Formula; Space group; Case; Method; Remark; Result; experiment
Hg3SeTe2; Pmm2; -; r2SCAN; -; volume per atom 33.5 Å³ per atom; -
EuGe2-type barium silicide; -; uniaxial ε_[0001] = +2.4%, ε⊥ = 0; r2SCAN; -; lowest zone-centre optic mode frequency (negative when imaginary) 130.9 cm^-1; -
MoAu₅; Cmmm, No. 65; -; AM05; not the ground state; calculated band-gap energy 0.00 eV; -
orthorhombic LaGaO3; Pnma; -; r2SCAN; -; calculated band-gap energy 4.39 eV; band gap 4.4 eV
NbRu5; Cmmm; -; MACE-MPA-0 (machine-learned potential); -; enthalpy of formation -0.03 eV atom⁻¹; -
VMo₂; C2/m, No. 12; -; r2SCAN+rVV10; -; enthalpy of formation -0.13 eV atom⁻¹; -
SrTi₂N₃; Immm, No. 71; -; r2SCAN; -; room-temperature resistivity 45.1 micro-ohm cm; -
GaIn4As3Sb2; R3m; -; rMGGAC; -; calculated band-gap energy 0.51 eV; -
SiTe2; Ibam; +1.5% biaxial strain in the (001) plane, other dimensions held; vdW-DF-cx; -; "strain energy per atom 1.676 meV/atom; average in-plane stress (tensile positive) 0.476 GPa"; -
CeAg2Ga; Fm-3m; -; HSE06; -; B0 72 GPa; -
ZnAu₂Sn; Pm, No. 6; -; SevenNet-l3i5 (machine-learned potential); doubtful: it relaxed to a cell whose proportions differ from the given one's by over 8%; B0 73 GPa; -
GeHf₃C₃Sn; Pmm2, No. 25; -; r2SCAN+rVV10; without LO-TO splitting; highest-frequency Γ mode without LO–TO splitting 684 cm^-1; -
MgHgSn₂As₂P₂; C2, No. 5; -; HSEsol; -; volume per atom 25.8 Å³ per atom; -
Ag₃Sb₁₁; Cm, No. 8; -; PBEsol; -; enthalpy of formation 0.15 eV atom⁻¹; -
Pd₈Ag; I4/mmm, No. 139; -; EAM (force field); -; volume per atom 14.9 Å³ per atom; -
CaLi2AlS4; I-42m; -; MS2; -; DOS within ~0.2 eV of EF 0.816 states/eV per atom; -